First-principles data

Rb₂S, (111)-oriented film, about 9 Å thick, with Na for the outermost Rb; DFT-r2SCAN; calculated Eg^dir 2.301 eV
scheelite-type ZrGeO₄(001), 7.9 Å film; DFT-PBE; calculated Eg^dir 3.970 eV
AgCoO₂(112̄0) in R3̄m, no. 166, 8.5 Å film; DFT-r2SCAN; calculated Eg^dir 0.508 eV
WSeTe in P6₃mc, no. 186, 2D sheet, 1 layer; HSE03 (remark: doubtful: the step to a band edge, which was taken from another method's bands, may not hold here); calculated Eg^dir 1.664 eV
Mg3Zn2O5 in Immm, (001) surface, 7.5 Å film; DFT-r2SCAN; calculated Eg^dir 1.436 eV
In₃GaAlP₅(010) in Imm2, no. 44, 8.1 Å film; DFT-PBEsol; calculated Eg^dir 1.387 eV
InGaSe₂ in Cm, no. 8; PBE+D3(BJ); calculated Eg^dir 0.468 eV
InGaAs₂(100) in Pmn2₁, no. 31, 16.5 Å film; DFT-r2SCAN; calculated Eg^dir 1.034 eV; vs expt.: bulk Ga0.5In0.5As (alloy, F-43m): band gap = 0.81 eV
MgCd2Zn3O6 in C2; DFT-HSE06; calculated Eg^dir 2.049 eV
AsI₃ in P3̄1m, no. 162, 2D sheet, 2 layers; HSE06+D3(BJ); calculated Eg^dir 2.787 eV
MgTe, (11-20) film, about 9 Å thick, with Se for the outermost Te; DFT-HSE06; calculated Eg^dir 3.524 eV
In₂O₃(010) in Pbcn, no. 60, 11.0 Å film; BLYP; calculated Eg^dir 0.326 eV; vs expt.: bulk In2O3 (bixbyite, Ia-3): band gap = 2.9 eV (direct)
BeZnO₂(112̄0) in P3m1, no. 156, 7.4 Å film; DFT-HSE06; calculated Eg^dir 4.131 eV
ScGaN₂ in R3̄m, no. 166; DFT-PBE; calculated Eg^dir 2.938 eV
CsSbF₆(112̄0) in R3̄, no. 148, 4.1 Å film; HSE06@PBE; calculated Eg^dir 7.747 eV
r-BN, 2D sheet, 5 layers; DFT (LDA); calculated Eg^dir 3.973 eV; vs expt.: BN (hexagonal (h-BN), P63/mmc): smallest direct gap = 6.45 eV (film, doped, 300 K, photocurrent excitation spectroscopy)
2H β-GaSe, 2D sheet, 3 layers; PBE0@PBE; calculated Eg^dir 2.716 eV; vs expt.: bulk GaSe (P63/mmc): smallest direct gap = 1.97 eV (powder, diffuse reflectance)
MgZnSSe in P3m1, no. 156; PBE0@PBE; calculated Eg^dir 3.378 eV
cubic ZnS(110), 11.6 Å film; HSE06@PBE; calculated Eg^dir 3.407 eV; vs expt.: bulk ZnS (sphalerite, F-43m): band gap = 3.6 eV (at Γ)
SnPtS₂Se₂ in P2/m, no. 10, 2D sheet, 2 layers; HSE06@PBE; calculated Eg^dir 1.976 eV
SnSiO₄(100) in P4̄2₁m, no. 113, 8.9 Å film; DFT-PBE; calculated Eg^dir 1.789 eV
MgV₂O₆ in C2/m, no. 12; DFT-PBEsol; calculated Eg^dir 2.563 eV
InGaSSe in P6₃mc, no. 186, 2D sheet, 1 layer; DFT-r2SCAN; calculated Eg^dir 2.420 eV
rock-salt MgO; PBE+D3; calculated Eg^dir 4.784 eV; vs expt.: band gap = 7.7 eV (approximate)